Computed values

According to PBE+D3, a two-dimensional (2D) nanosheet of germanium phosphide in C2/m (1L) has an EA of 4.19 eV.

According to HSE06@PBE, the (0001) face of β-germanium nitride in P6_3/m (6.2 Å slab) has an EA of 4.92 eV.

At the HSE06@PBE level, the (001) face of ordered Sn0.5Ge0.5O2 in I4_1/a (5.5 Å slab) shows an EA of 6.35 eV.

According to PBE+D3(BJ), a two-dimensional (2D) nanosheet of GaInSeTe in Cm (2 layers thick) (remark: doubtful) has an EA of 4.25 eV.

At the DFT (LDA) level, the (11-20) face of ordered Ga0.8Al0.2P in R3m (5.7 Å slab) shows an EA of 5.35 eV.

At the WC level, the (11-20) face of GeSi5 in P3m1 (H-passivated thin film, t = 3.9 Å) shows an EA of 2.95 eV.

According to HSE06@PBE, a two-dimensional (2D) nanosheet of alpha-tin selenide in Pnma (3 layers thick) has an EA of 3.44 eV. Measurements on SnSe (orthorhombic (GeS-type, Pnma)) find an electron affinity of 4.03 eV ((100) face, photoemission plus optical absorption).

According to DFT-PBEsol, the (010) face of AlGaInP3 in Cm (7.9 Å slab) has an EA of 4.19 eV.

At the WC level, the (010) face of TiSc2SiO7 in Cm (12.9 Å slab) shows an EA of 2.48 eV.

At the WC level, a two-dimensional (2D) nanosheet of TiHf2S6 in C2/m (2 layers thick) shows an EA of 5.64 eV.

According to DFT-PBEsol, the (010) face of ordered In0.5Al0.5N in Cm (6.6 Å slab) has an EA of 4.29 eV.

At the SCAN level, the (11-20) face of ordered Cd0.5Hg0.5Te in P3m1 (11.5 Å slab) shows an EA of 4.25 eV.

According to PBE+D3(BJ), a two-dimensional (2D) nanosheet of BeSiCS (remark: doubtful) has an EA of 4.09 eV.

According to DFT-PBEsol, the (100) surface of Si3C2Ge in Imm2 (8.0 Å film) has an EA of 5.00 eV.

At the DFT-PBE level, a two-dimensional (2D) nanosheet of Ga2InSe2S in Cm (2 layers thick) (remark: doubtful) shows an EA of 3.96 eV.

At the DFT (LDA) level, a two-dimensional (2D) nanosheet of orthorhombic germanium selenide (4 layers thick) shows an EA of 3.90 eV. In experiments on GeSe (Pnma), the electron affinity is 4.27 eV (ionisation energy less the band gap).